Relaxed structures from a DFT study of Ni on As's site in As2Se3 (P21/c)

They can include metastable forms and reference structures, such as a clean host or a free molecule. Learned potentials proposed many of the starting structures, and made any amorphous part.

A periodic cell (As47NiSe72, atomic moments summing to 0.9 μB), relaxed in r2SCAN+rVV10:
120
Lattice="0.1042 9.9959 12.0943 -0.1042 9.9959 -12.0943 -12.9675 9.9959 -0.0064" pbc="T T T"
Se -2.496 12.025 -10.61
Se -6.421 15.913 -10.26
As -11.357 18.007 -9.256
As -3.897 13.013 -8.869
Se -4.541 10.884 -7.937
Se -0.178 10.88 -7.817
Se -12.763 16.993 -7.53
Se -8.424 16.996 -7.528
Se -6.672 13.793 -7.23
Se -2.36 13.749 -7.14
As -6.029 11.722 -6.211
As -10.34 21.741 -6.165
As -1.717 11.693 -6.06
As -2.692 8.229 -5.935
As -11.365 18.222 -5.933
As -7.027 18.225 -5.929
Se -2.08 6.182 -4.863
Se -10.711 16.169 -4.88
Se -6.371 16.184 -4.864
Se -2.068 16.202 -4.865
Se -8.916 12.946 -4.575
Se -4.536 12.925 -4.625
Se -8.947 22.963 -4.566
Se -0.46 12.923 -4.387
Se -4.227 9.094 -4.23
Se -12.862 19.074 -4.205
Se -8.538 19.068 -4.205
Se -4.224 19.108 -4.214
As -4.822 6.99 -3.208
As -0.486 6.958 -3.21
As -9.138 16.952 -3.214
As -4.792 16.988 -3.206
As -0.5 16.997 -3.196
As -10.386 21.968 -2.851
As -5.822 11.914 -2.833
As -10.331 11.956 -2.842
Ni -1.958 12.244 -2.756
As -6.023 21.969 -2.837
Se -10.979 24.081 -1.867
Se -2.283 4.097 -1.843
Se -6.471 14.001 -1.839
Se -10.904 14.075 -1.836
Se -2.394 14.343 -1.771
Se -6.222 8.016 -1.484
Se -1.906 7.957 -1.492
Se -3.8 11.317 -1.506
Se -10.547 17.969 -1.492
Se -6.219 17.973 -1.478
Se -1.89 18.044 -1.477
Se -0.364 11.245 -1.35
Se -0.114 1.204 -1.159
Se -8.744 11.158 -1.197
Se -8.793 21.188 -1.191
Se -4.438 21.197 -1.173
As -8.067 13.193 -0.15
As -12.564 23.212 -0.217
As -3.792 3.257 -0.117
As -12.432 13.251 -0.112
As -3.719 13.319 -0.079
As -8.144 23.236 -0.136
As -4.823 6.781 0.105
As -0.505 6.757 0.118
As -9.159 16.741 0.115
As -4.817 16.755 0.124
As -0.515 16.766 0.107
As -9.159 26.732 0.114
Se -4.186 8.844 1.141
Se -12.837 18.831 1.121
Se -8.515 8.79 1.175
Se -8.507 18.794 1.164
Se -4.185 18.807 1.183
Se -12.827 28.801 1.179
Se -11.129 21.999 1.392
Se -11.063 12.017 1.505
Se -6.711 11.958 1.47
Se -2.327 12.058 1.508
Se -6.729 22.011 1.457
Se -10.683 15.925 1.839
Se -6.329 15.899 1.842
Se -2.015 15.913 1.841
Se -10.677 25.888 1.827
Se -2.02 5.943 1.852
As -6.927 8.024 2.836
As -2.61 8.07 2.822
As -6.939 18.01 2.835
As -2.598 18.027 2.841
As -11.266 18.056 2.811
As -8.107 12.992 3.192
As -3.784 13.031 3.223
As -12.473 23.01 3.171
As -8.145 22.997 3.186
As -12.478 12.997 3.252
Se -8.728 10.888 4.202
Se -4.38 10.906 4.205
Se -0.083 10.903 4.199
Se -8.714 20.88 4.194
Se -12.667 17.034 4.543
Se -3.998 7.036 4.555
Se -8.346 17.002 4.562
Se -4 17.008 4.57
Se -10.867 23.776 4.832
Se -10.887 13.795 4.888
Se -6.548 13.787 4.864
Se -2.225 13.81 4.896
As -5.897 11.739 5.927
As -1.573 11.751 5.935
As -10.23 21.736 5.913
As -2.605 8.258 6.163
As -11.264 18.245 6.152
As -6.948 18.234 6.156
Se -10.641 16.19 7.217
Se -6.289 16.192 7.221
Se -4.513 12.98 7.527
Se -0.172 12.981 7.532
Se -12.763 19.105 7.878
Se -8.451 19.078 7.882
As -9.053 16.962 8.876
As -1.58 11.975 9.261
Se -6.522 14.09 10.244
Se -10.444 17.977 10.611

A periodic cell (As23NiSe36, charge +2, atomic moments summing to 0.7 μB), relaxed in r2SCAN+rVV10 with forces of up to 0.14 eV/Å left:
60
Lattice="0 9.9959 0 0.1042 0 12.0943 12.9675 0 0.0064" pbc="T T T"
As 9.254 3.552 0.028
As 3.713 6.8 0.184
As 7.976 6.789 0.191
As 12.535 6.514 0.392
Se 12.911 8.771 1.075
Se 8.761 8.802 1.195
Se 4.344 8.875 1.198
Se 1.725 1.951 1.262
Se 6.376 2.043 1.441
Se 10.66 2.151 1.465
Se 6.469 5.981 1.917
Se 2.216 6.02 1.958
Se 10.871 5.832 2.052
As 1.569 8.178 2.832
As 10.301 8.026 2.907
As 5.897 8.108 2.893
As 0.484 2.961 3.148
As 5.058 3.049 3.247
As 9.237 3.051 3.267
Se 12.943 0.813 4.147
Se 8.626 0.874 4.14
Se 4.5 0.932 4.276
Se 8.884 7.023 4.645
Se 0.239 7.083 4.582
Se 4.506 7.091 4.62
Se 2.163 3.757 4.732
Se 6.65 3.824 4.913
Se 10.812 3.676 5.001
As 11.359 1.505 5.864
As 7.233 1.705 5.916
As 2.834 1.76 5.869
As 10.367 8.168 6.237
As 1.616 8.278 6.222
As 5.926 8.27 6.235
Se 11.03 6.072 7.217
Se 2.269 6.177 7.205
Se 6.592 6.225 7.276
Se 4.213 2.995 7.481
Se 8.741 3.03 7.641
Se 12.54 2.665 7.721
Se 0.091 8.98 8.028
Se 4.41 9.066 7.969
Se 8.867 9.069 7.952
As 12.736 6.718 8.805
As 3.808 6.942 8.943
As 8.137 7.006 8.953
Ni 10.691 2.33 9.114
As 2.85 1.975 9.224
As 7.168 2.085 9.279
Se 2.147 4.061 10.216
Se 12.489 1.454 10.324
Se 6.555 4.165 10.282
Se 10.721 4.486 10.311
Se 9.15 1.54 10.68
Se 11.047 7.141 10.694
Se 2.371 7.952 10.65
Se 6.751 8.063 10.668
Se 4.424 1.212 10.89
As 0.475 3.252 11.781
As 5.015 3.256 11.978

A periodic cell (As23NiSe36, charge +3), relaxed in HSE06 with forces of up to 0.12 eV/Å left:
60
Lattice="0 9.9959 0 0.1042 0 12.0943 12.9675 0 0.0064" pbc="T T T"
As 9.185 3.665 0.1
As 3.743 6.784 0.169
As 7.975 6.837 0.182
As 12.573 6.423 0.442
Se 12.948 8.675 1.083
Se 1.65 1.942 1.165
Se 8.78 8.814 1.218
Se 4.324 8.852 1.192
Se 6.416 2.082 1.463
Se 10.64 2.245 1.461
Se 2.278 5.978 1.944
Se 6.473 6.017 1.88
Se 10.856 5.819 2.046
As 1.602 8.1 2.822
As 10.305 8.004 2.901
As 5.892 8.12 2.871
As 0.45 2.908 3.115
As 5.113 3.051 3.273
As 9.348 3.109 3.344
Se 12.938 0.754 4.112
Se 8.789 0.932 4.235
Se 4.586 0.935 4.28
Se 0.273 7.031 4.564
Se 8.901 7.043 4.639
Se 4.543 7.097 4.606
Se 2.16 3.651 4.672
Se 6.697 3.809 4.927
Se 10.983 3.613 5.058
As 11.343 1.36 5.777
As 2.905 1.703 5.842
As 7.287 1.733 5.96
As 1.653 8.193 6.2
As 10.368 8.159 6.231
As 5.928 8.271 6.23
Se 2.297 6.116 7.202
Se 11.007 6.074 7.213
Se 6.618 6.25 7.271
Se 4.25 2.941 7.464
Se 8.63 3.137 7.661
Se 12.453 2.738 7.829
Se 4.384 9.029 7.94
Se 8.884 9.084 7.918
Se 0.121 8.888 7.978
As 12.759 6.645 8.748
As 3.828 6.914 8.919
As 8.14 7.049 8.942
Ni 10.468 2.38 9.026
As 2.95 1.923 9.223
As 7.131 2.154 9.332
Se 12.45 1.564 9.863
Se 2.227 4.01 10.196
Se 6.484 4.205 10.335
Se 10.647 4.595 10.381
Se 2.39 7.875 10.628
Se 9.094 1.668 10.742
Se 11.056 6.984 10.724
Se 6.763 8.076 10.653
Se 4.503 1.203 10.9
As 0.51 3.257 11.674
As 5.01 3.246 12.025

A periodic cell (As23NiSe36, charge +2, net moment 1 μB), relaxed in HSE06:
60
Lattice="0 9.9959 0 0.1042 0 12.0943 12.9675 0 0.0064" pbc="T T T"
As 9.204 3.598 0.064
As 3.749 6.796 0.18
As 8.001 6.819 0.186
As 12.602 6.451 0.434
Se 12.951 8.717 1.062
Se 1.646 1.931 1.249
Se 8.802 8.819 1.186
Se 4.373 8.869 1.174
Se 6.361 2.077 1.461
Se 10.612 2.209 1.482
Se 6.495 6.013 1.888
Se 2.269 6.025 1.956
Se 10.911 5.845 2.06
As 1.605 8.171 2.812
As 10.325 8.029 2.886
As 5.926 8.128 2.862
As 0.437 2.943 3.14
As 5.025 3.05 3.255
As 9.242 3.081 3.311
Se 12.917 0.819 4.157
Se 8.621 0.914 4.156
Se 4.471 0.94 4.256
Se 0.289 7.086 4.562
Se 4.551 7.122 4.592
Se 8.932 7.055 4.627
Se 2.121 3.713 4.711
Se 6.589 3.821 4.921
Se 10.828 3.639 5.041
As 11.346 1.468 5.883
As 2.831 1.746 5.852
As 7.235 1.744 5.932
As 1.643 8.247 6.227
As 10.391 8.174 6.23
As 5.948 8.279 6.223
Se 11.032 6.076 7.189
Se 2.319 6.158 7.19
Se 6.63 6.247 7.255
Se 4.18 2.96 7.486
Se 8.675 3.037 7.616
Se 12.544 2.609 7.738
Se 4.423 9.036 7.946
Se 8.891 9.067 7.924
Se 0.11 8.899 8.022
As 12.761 6.639 8.75
As 3.849 6.92 8.918
As 8.162 7.021 8.93
Ni 10.67 2.312 9.074
As 2.845 1.939 9.226
As 7.183 2.096 9.302
Se 12.512 1.451 10.223
Se 2.163 4.019 10.224
Se 6.517 4.148 10.304
Se 10.7 4.547 10.365
Se 2.421 7.898 10.628
Se 6.791 8.056 10.65
Se 9.134 1.622 10.715
Se 11.071 6.981 10.707
Se 4.43 1.226 10.885
As 0.454 3.212 11.728
As 4.997 3.252 11.993

A periodic cell (As23NiSe36, charge +1), relaxed in HSE06 with forces of up to 0.14 eV/Å left:
60
Lattice="0 9.9959 0 0.1042 0 12.0943 12.9675 0 0.0064" pbc="T T T"
As 3.768 6.784 0.164
As 8.051 6.772 0.17
As 12.579 6.572 0.316
Se 0.034 8.785 1.079
Se 4.421 8.845 1.16
Se 8.788 8.799 1.167
Se 1.712 1.97 1.377
Se 6.282 2.049 1.467
Se 10.613 2.15 1.527
Se 2.288 6.049 1.94
Se 6.535 5.991 1.877
Se 10.939 5.9 1.967
As 1.625 8.181 2.819
As 5.966 8.105 2.854
As 10.345 8.053 2.856
As 0.454 2.999 3.198
As 4.899 3.031 3.219
As 9.162 3.083 3.248
Se 8.536 0.944 4.141
Se 4.337 0.939 4.249
Se 12.879 0.905 4.234
Se 0.3 7.118 4.565
Se 4.576 7.106 4.575
Se 8.967 7.066 4.597
Se 2.117 3.762 4.778
Se 6.444 3.804 4.89
Se 10.682 3.73 4.983
As 11.295 1.634 5.937
As 7.107 1.743 5.901
As 2.747 1.758 5.894
As 10.398 8.194 6.219
As 1.66 8.272 6.233
As 5.976 8.254 6.208
Se 11.043 6.114 7.197
Se 2.368 6.188 7.167
Se 6.647 6.207 7.225
Se 4.107 2.935 7.54
Se 8.575 2.944 7.524
Se 12.564 2.743 7.68
Se 4.476 9.049 7.935
Se 8.859 9.057 7.898
Se 0.134 8.982 7.991
As 12.713 6.754 8.802
As 3.875 6.933 8.895
As 8.194 6.979 8.89
Ni 10.942 2.215 9.196
As 2.723 1.95 9.267
As 7.229 1.969 9.281
Se 2.116 4.043 10.264
Se 6.586 4.034 10.279
Se 10.848 4.282 10.317
Se 9.228 1.467 10.63
Se 11.115 7.198 10.635
Se 2.462 7.917 10.614
Se 6.827 7.985 10.626
Se 12.529 1.385 10.661
Se 4.332 1.19 10.894
As 0.491 3.247 11.877
As 4.991 3.217 11.939
As 9.391 3.437 12.059

A periodic cell (As23NiSe36, charge +1), relaxed in HSE06:
60
Lattice="0 9.9959 0 0.1042 0 12.0943 12.9675 0 0.0064" pbc="T T T"
As 3.766 6.783 0.169
As 8.054 6.774 0.174
As 12.573 6.59 0.315
Se 0.048 8.791 1.094
Se 4.418 8.847 1.162
Se 8.8 8.807 1.158
Se 1.747 1.988 1.403
Se 6.274 2.047 1.469
Se 10.61 2.132 1.512
Se 2.273 6.035 1.932
Se 6.541 5.987 1.88
Se 10.941 5.899 1.966
As 5.968 8.103 2.849
As 10.348 8.052 2.85
As 1.643 8.172 2.827
As 0.453 2.995 3.202
As 4.878 3.028 3.206
As 9.18 3.055 3.254
Se 4.318 0.932 4.229
Se 8.548 0.924 4.157
Se 12.879 0.883 4.212
Se 0.302 7.111 4.563
Se 4.58 7.107 4.572
Se 8.969 7.063 4.593
Se 2.094 3.765 4.803
Se 6.431 3.815 4.864
Se 10.706 3.715 4.99
As 11.321 1.608 5.932
As 2.754 1.759 5.895
As 7.083 1.757 5.88
As 10.398 8.191 6.213
As 1.67 8.266 6.221
As 5.977 8.263 6.201
Se 11.031 6.117 7.216
Se 2.357 6.187 7.177
Se 6.651 6.219 7.221
Se 4.129 2.945 7.524
Se 8.514 2.963 7.509
Se 12.621 2.711 7.655
Se 4.47 9.039 7.931
Se 8.861 9.053 7.893
Se 0.148 8.97 7.986
As 12.703 6.761 8.819
As 3.874 6.928 8.902
As 8.197 6.978 8.897
As 2.752 1.939 9.251
As 7.178 1.978 9.261
Ni 10.935 2.233 9.254
Se 2.132 4.028 10.254
Se 6.553 4.041 10.277
Se 10.758 4.363 10.362
Se 12.696 1.314 10.627
Se 11.15 7.366 10.647
Se 2.462 7.917 10.618
Se 6.828 7.987 10.63
Se 9.127 1.436 10.663
Se 4.339 1.193 10.898
As 0.508 3.215 11.863
As 4.983 3.222 11.951
As 9.343 3.425 12.06

A periodic cell (As23NiSe36, net moment 1 μB), relaxed in HSE06 with forces of up to 0.12 eV/Å left:
60
Lattice="0 9.9959 0 0.1042 0 12.0943 12.9675 0 0.0064" pbc="T T T"
As 3.739 6.741 0.145
As 8.101 6.796 0.144
As 12.376 6.797 0.117
Se 0.059 8.854 1.135
Se 4.399 8.781 1.179
Se 8.714 8.856 1.165
Se 1.838 2.013 1.44
Se 6.272 1.967 1.488
Se 10.66 2.072 1.538
Se 6.583 5.939 1.834
Se 2.177 5.963 1.827
Se 10.866 5.998 1.842
As 5.966 8.022 2.84
As 1.617 8.078 2.812
As 10.29 8.1 2.831
As 0.512 3.011 3.214
As 4.864 2.977 3.199
As 9.25 3.03 3.254
Se 4.283 0.888 4.223
Se 8.593 0.918 4.186
Se 12.938 0.905 4.241
Se 0.248 7.046 4.538
Se 4.596 7 4.564
Se 8.944 7.041 4.56
Se 2.147 3.777 4.83
Se 6.421 3.776 4.854
Se 10.753 3.738 4.993
As 7.089 1.733 5.888
As 2.77 1.758 5.917
As 11.395 1.651 5.978
As 1.654 8.2 6.167
As 5.985 8.186 6.177
As 10.328 8.212 6.182
Se 2.271 6.156 7.225
Se 6.674 6.168 7.239
Se 10.954 6.188 7.264
Se 4.183 2.926 7.53
Se 8.505 2.939 7.502
Se 12.691 2.766 7.676
Se 0.16 9.047 7.878
Se 4.463 8.995 7.879
Se 8.777 9.068 7.857
As 3.849 6.904 8.881
As 8.223 6.975 8.902
As 12.508 6.977 8.923
As 2.791 1.936 9.256
As 7.243 1.907 9.277
Ni 11.092 2.265 9.378
Se 2.213 4.027 10.278
Se 6.606 3.969 10.298
Se 10.771 4.355 10.466
Se 2.493 7.941 10.602
Se 6.811 7.965 10.613
Se 11.139 8.049 10.61
Se 9.189 1.302 10.658
Se 12.856 1.298 10.679
Se 4.358 1.149 10.904
As 0.575 3.238 11.897
As 5.019 3.169 11.96
As 9.362 3.313 12.036

A periodic cell (As23NiSe36, charge -1, net moment 2 μB), relaxed in HSE06:
60
Lattice="0 9.9959 0 0.1042 0 12.0943 12.9675 0 0.0064" pbc="T T T"
As 8.111 6.785 0.142
As 12.378 6.792 0.136
As 3.737 6.724 0.165
Se 0.096 8.842 1.165
Se 4.396 8.775 1.179
Se 8.716 8.851 1.153
Se 1.926 2.006 1.492
Se 6.234 1.963 1.476
Se 10.659 2.051 1.538
Se 6.597 5.948 1.844
Se 2.194 5.933 1.852
Se 10.853 6.008 1.852
As 1.613 8.046 2.842
As 5.966 8.033 2.842
As 10.29 8.121 2.828
As 0.579 3.019 3.209
As 4.801 2.963 3.179
As 9.188 3.026 3.19
Se 4.247 0.887 4.239
Se 8.537 0.927 4.163
Se 12.946 0.943 4.241
Se 0.233 7.043 4.569
Se 4.602 7.007 4.566
Se 8.932 7.087 4.558
Se 2.203 3.801 4.822
Se 6.354 3.778 4.834
Se 10.696 3.768 4.893
As 7.025 1.74 5.858
As 2.717 1.774 5.933
As 11.4 1.75 5.96
As 1.631 8.206 6.191
As 5.979 8.189 6.191
As 10.322 8.244 6.188
Se 2.258 6.158 7.238
Se 6.673 6.164 7.235
Se 10.941 6.197 7.236
Se 8.46 2.937 7.432
Se 12.729 2.898 7.539
Se 4.125 2.905 7.562
Se 0.141 9.048 7.899
Se 4.457 8.986 7.895
Se 8.762 9.065 7.864
As 3.838 6.89 8.891
As 8.225 6.966 8.899
As 12.487 6.963 8.92
As 2.679 1.95 9.279
As 7.306 1.882 9.251
Ni 11.329 2.277 9.388
Se 6.633 3.929 10.286
Se 2.174 4.047 10.295
Se 10.898 4.373 10.494
Se 9.295 1.311 10.567
Se 2.487 7.918 10.622
Se 6.809 7.938 10.614
Se 11.142 8.043 10.623
Se 4.299 1.142 10.884
Se 12.867 1.207 10.904
As 5.006 3.15 11.923
As 0.588 3.17 11.96
As 9.437 3.277 11.98

A periodic cell (As23NiSe36, charge -2, net moment 1 μB), relaxed in HSE06 with forces of up to 0.13 eV/Å left:
60
Lattice="0 9.9959 0 0.1042 0 12.0943 12.9675 0 0.0064" pbc="T T T"
As 8.112 6.807 0.136
As 12.29 6.753 0.109
As 3.708 6.724 0.167
Se 8.713 8.881 1.142
Se 4.366 8.779 1.179
Se 12.976 8.841 1.191
Se 2.056 1.956 1.495
Se 6.227 1.983 1.466
Se 10.646 1.995 1.544
Se 6.592 5.968 1.836
Se 10.772 6 1.835
Se 2.175 5.949 1.853
As 1.528 8.06 2.838
As 5.949 8.051 2.832
As 10.277 8.127 2.823
As 0.622 2.907 3.169
As 4.776 2.964 3.169
As 9.214 2.985 3.215
Se 12.988 0.843 4.205
Se 4.251 0.888 4.24
Se 8.524 0.9 4.193
Se 0.192 7.02 4.581
Se 4.592 7.02 4.56
Se 8.895 7.095 4.55
Se 2.182 3.775 4.809
Se 6.338 3.789 4.817
Se 10.762 3.715 4.879
As 2.698 1.762 5.932
As 6.996 1.762 5.86
As 11.495 1.728 6.028
As 1.58 8.192 6.195
As 5.959 8.195 6.195
As 10.293 8.241 6.18
Se 2.226 6.149 7.249
Se 6.654 6.173 7.241
Se 10.89 6.189 7.233
Se 8.444 2.942 7.405
Se 4.105 2.909 7.544
Se 12.818 2.901 7.524
Se 0.091 9.05 7.894
Se 4.423 8.984 7.89
Se 8.749 9.069 7.867
As 3.808 6.888 8.897
As 8.205 6.979 8.908
As 12.422 6.967 8.923
As 7.343 1.911 9.262
As 2.661 1.957 9.277
Ni 11.492 2.362 9.394
Se 6.628 3.95 10.299
Se 2.195 4.056 10.29
Se 9.422 1.442 10.452
Se 2.453 7.915 10.623
Se 6.795 7.962 10.618
Se 11.099 8.081 10.618
Se 11.088 4.454 10.685
Se 4.313 1.151 10.86
Se 12.966 1.163 10.911
As 4.986 3.16 11.916
As 0.649 3.096 11.984
As 9.502 3.306 11.989

A periodic cell (As23NiSe36, charge -3), relaxed in HSE06 with forces of up to 0.11 eV/Å left:
60
Lattice="0 9.9959 0 0.1042 0 12.0943 12.9675 0 0.0064" pbc="T T T"
As 3.703 6.73 0.134
As 8.131 6.841 0.08
Se 8.72 8.91 1.11
Se 4.361 8.773 1.171
Se 12.972 8.768 1.154
Se 6.163 1.938 1.571
Se 10.823 1.668 1.746
Se 1.961 1.954 1.671
Se 2.167 5.899 1.798
Se 6.606 5.973 1.778
Se 10.698 5.965 1.764
As 1.51 8.005 2.794
As 5.963 8.037 2.806
As 10.298 8.115 2.767
As 9.328 2.84 3.218
As 4.693 2.93 3.241
As 0.534 2.918 3.315
Se 8.499 0.854 4.299
Se 4.17 0.887 4.376
Se 0.169 6.98 4.541
Se 4.601 7.01 4.531
Se 8.897 7.094 4.488
Se 12.952 0.916 4.552
Se 6.328 3.785 4.823
Se 2.122 3.84 4.911
Se 10.711 3.693 4.98
As 6.966 1.788 5.928
As 2.68 1.857 6.072
As 10.302 8.31 6.089
As 1.525 8.233 6.152
As 5.969 8.192 6.165
As 11.418 1.785 6.299
Se 2.221 6.191 7.233
Se 6.666 6.177 7.219
Se 10.778 6.237 7.168
Se 8.386 2.996 7.474
Se 4.12 3.032 7.638
Se 8.722 9.131 7.754
Se 12.979 9.095 7.759
Se 12.614 3.075 7.875
Se 4.437 9.022 7.85
As 8.235 7.047 8.85
As 12.324 6.841 8.898
As 3.8 6.931 8.86
As 7.34 1.892 9.338
As 2.635 2.029 9.317
Ni 11.603 2.778 10.124
Se 10.909 4.964 10.229
Se 9.443 1.251 10.348
Se 2.159 4.077 10.424
Se 6.737 3.905 10.489
Se 2.437 7.928 10.6
Se 6.802 8.011 10.57
Se 11.124 8.149 10.566
Se 13.043 1.083 10.877
Se 4.253 1.16 10.907
As 10.077 2.986 11.872
As 0.524 3.051 11.975
As 4.992 3.135 11.985
As 12.303 6.648 12.077

A periodic cell (As23NiSe36, charge -2, net moment 1 μB), relaxed in HSE06:
60
Lattice="0 9.9959 0 0.1042 0 12.0943 12.9675 0 0.0064" pbc="T T T"
As 8.147 6.831 0.145
As 12.359 6.817 0.145
As 3.737 6.765 0.174
Se 4.4 8.806 1.204
Se 0.094 8.876 1.213
Se 8.704 8.91 1.168
Se 6.201 1.988 1.523
Se 10.767 1.956 1.532
Se 1.966 2.028 1.599
Se 6.607 5.967 1.825
Se 2.207 5.955 1.859
Se 10.824 6.051 1.853
As 5.978 8.039 2.849
As 10.275 8.157 2.845
As 1.596 8.055 2.874
As 9.25 2.983 3.11
As 4.752 2.985 3.21
As 0.54 2.983 3.291
Se 8.498 0.921 4.116
Se 4.184 0.919 4.294
Se 12.942 0.914 4.361
Se 8.916 7.055 4.534
Se 0.221 7.015 4.581
Se 4.602 7.008 4.564
Se 6.348 3.803 4.822
Se 10.676 3.726 4.883
Se 2.121 3.832 4.914
As 7.019 1.766 5.829
As 2.687 1.82 6.014
As 11.305 1.714 6.063
As 1.588 8.213 6.209
As 5.978 8.185 6.194
As 10.32 8.194 6.162
Se 2.243 6.176 7.28
Se 6.631 6.156 7.251
Se 10.911 6.157 7.258
Se 8.432 2.935 7.416
Se 4.109 2.969 7.615
Se 12.431 2.839 7.761
Se 8.759 9.037 7.81
Se 4.451 9.018 7.883
Se 0.073 9.061 7.869
As 3.828 6.936 8.91
As 12.462 6.945 8.934
As 8.216 6.967 8.888
As 7.275 1.851 9.218
As 2.651 2.017 9.333
Ni 11.152 2.514 9.893
Se 6.664 3.909 10.317
Se 9.204 1.082 10.442
Se 2.197 4.098 10.385
Se 11.005 4.752 10.544
Se 2.479 7.968 10.64
Se 6.824 7.966 10.61
Se 11.174 8.119 10.63
Se 4.271 1.171 10.924
Se 12.903 1.258 10.97
As 9.687 3.142 11.788
As 5.012 3.18 11.936
As 0.628 3.175 12.063

A periodic cell (As23NiSe36, charge +1, net moment 2 μB), relaxed in HSE06:
60
Lattice="0 9.9959 0 0.1042 0 12.0943 12.9675 0 0.0064" pbc="T T T"
As 3.778 6.773 0.149
As 8.103 6.788 0.14
As 12.468 6.751 0.167
Se 0.096 8.829 1.157
Se 4.422 8.819 1.179
Se 8.763 8.836 1.153
Se 1.821 1.991 1.51
Se 6.227 2.027 1.491
Se 10.63 2.101 1.529
Se 6.585 5.967 1.839
Se 2.249 5.977 1.855
Se 10.916 5.958 1.856
As 1.674 8.085 2.84
As 5.988 8.06 2.842
As 10.324 8.067 2.83
As 4.805 3.027 3.203
As 9.154 3.037 3.238
As 0.457 3.023 3.256
Se 4.232 0.93 4.222
Se 8.536 0.912 4.164
Se 12.862 0.932 4.29
Se 4.612 7.042 4.562
Se 0.302 7.055 4.559
Se 8.956 7.054 4.561
Se 2.089 3.801 4.853
Se 6.379 3.798 4.857
Se 10.659 3.773 4.949
As 7.022 1.73 5.858
As 2.689 1.758 5.91
As 11.313 1.727 6
As 1.695 8.213 6.191
As 5.999 8.222 6.18
As 10.362 8.224 6.174
Se 2.338 6.168 7.234
Se 6.679 6.198 7.233
Se 10.995 6.184 7.225
Se 8.46 2.935 7.449
Se 4.094 2.902 7.554
Se 12.642 2.907 7.623
Se 0.162 9.032 7.896
Se 4.49 9.033 7.893
Se 8.816 9.075 7.853
As 3.894 6.942 8.9
As 12.576 6.917 8.886
As 8.236 6.991 8.891
As 2.724 1.93 9.296
As 7.281 1.9 9.255
Ni 11.227 2.137 9.377
Se 2.065 4.006 10.31
Se 6.65 3.951 10.285
Se 10.715 4.238 10.297
Se 9.301 1.333 10.593
Se 11.173 7.893 10.62
Se 2.505 7.955 10.614
Se 6.844 7.987 10.613
Se 12.929 1.111 10.679
Se 4.326 1.177 10.913
As 5.013 3.211 11.932
As 0.546 3.104 11.956
As 9.358 3.317 12.025

A periodic cell (As23NiSe36, net moment 3 μB), relaxed in HSE06:
60
Lattice="0 9.9959 0 0.1042 0 12.0943 12.9675 0 0.0064" pbc="T T T"
As 8.086 6.784 0.144
As 12.362 6.789 0.136
As 3.732 6.753 0.159
Se 0.047 8.841 1.175
Se 4.383 8.796 1.188
Se 8.698 8.845 1.161
Se 1.942 2.007 1.51
Se 6.244 1.982 1.487
Se 10.669 2.029 1.519
Se 6.562 5.949 1.839
Se 2.181 5.961 1.848
Se 10.843 5.99 1.85
As 5.952 8.036 2.847
As 1.608 8.071 2.842
As 10.265 8.095 2.837
As 0.548 3.022 3.219
As 4.821 3 3.187
As 9.199 2.999 3.195
Se 4.244 0.917 4.232
Se 8.543 0.893 4.152
Se 12.941 0.927 4.232
Se 0.237 7.05 4.567
Se 4.578 7.015 4.569
Se 8.906 7.051 4.561
Se 2.155 3.816 4.835
Se 6.408 3.782 4.83
Se 10.704 3.75 4.895
As 7.053 1.732 5.855
As 11.38 1.708 5.947
As 2.695 1.776 5.913
As 1.629 8.211 6.198
As 5.964 8.191 6.19
As 10.302 8.216 6.181
Se 6.64 6.167 7.246
Se 10.928 6.18 7.245
Se 2.253 6.167 7.252
Se 8.499 2.933 7.423
Se 12.714 2.845 7.543
Se 4.12 2.909 7.547
Se 0.107 9.049 7.895
Se 4.446 9.008 7.894
Se 8.752 9.057 7.859
As 3.833 6.921 8.902
As 8.199 6.967 8.905
As 12.474 6.962 8.917
As 7.336 1.875 9.233
As 2.736 1.965 9.291
Ni 11.332 2.231 9.42
Se 6.688 3.928 10.275
Se 2.134 4.049 10.317
Se 10.945 4.339 10.504
Se 9.317 1.302 10.573
Se 2.47 7.948 10.626
Se 6.797 7.956 10.619
Se 11.127 8.043 10.627
Se 13.007 1.204 10.749
Se 4.338 1.176 10.894
As 5.059 3.19 11.923
As 0.624 3.176 12.002
As 9.448 3.284 11.986

A periodic cell (As23NiSe36, net moment 1 μB), relaxed in HSE06:
60
Lattice="0 9.9959 0 0.1042 0 12.0943 12.9675 0 0.0064" pbc="T T T"
As 3.73 6.757 0.144
As 8.088 6.788 0.148
As 12.37 6.8 0.122
Se 0.038 8.859 1.138
Se 4.389 8.797 1.18
Se 8.706 8.845 1.171
Se 1.857 2 1.439
Se 6.279 1.99 1.488
Se 10.674 2.056 1.54
Se 6.563 5.945 1.839
Se 2.173 5.975 1.828
Se 10.859 5.988 1.84
As 5.953 8.032 2.844
As 1.599 8.085 2.812
As 10.276 8.085 2.837
As 0.534 2.994 3.21
As 4.881 2.999 3.197
As 9.261 3.014 3.258
Se 4.293 0.913 4.223
Se 8.586 0.908 4.191
Se 12.952 0.898 4.251
Se 0.243 7.051 4.542
Se 4.579 7.018 4.568
Se 8.926 7.031 4.565
Se 2.158 3.782 4.82
Se 6.44 3.795 4.85
Se 10.776 3.714 4.987
As 7.084 1.744 5.885
As 2.777 1.769 5.919
As 11.397 1.625 5.977
As 1.637 8.205 6.177
As 5.974 8.192 6.184
As 10.319 8.201 6.18
Se 2.266 6.162 7.228
Se 6.65 6.169 7.243
Se 10.934 6.173 7.263
Se 4.193 2.937 7.529
Se 8.513 2.945 7.489
Se 12.695 2.74 7.672
Se 0.132 9.039 7.883
Se 4.453 9.009 7.882
Se 8.772 9.053 7.859
As 3.837 6.918 8.885
As 8.202 6.97 8.907
As 12.489 6.962 8.923
As 2.8 1.949 9.25
As 7.263 1.918 9.271
Ni 11.105 2.255 9.371
Se 2.212 4.04 10.273
Se 6.635 3.984 10.291
Se 10.82 4.341 10.483
Se 2.478 7.954 10.605
Se 6.799 7.958 10.622
Se 11.122 8.04 10.611
Se 9.2 1.3 10.652
Se 12.869 1.274 10.664
Se 4.381 1.173 10.886
As 0.592 3.213 11.887
As 5.038 3.187 11.949
As 9.386 3.3 12.036
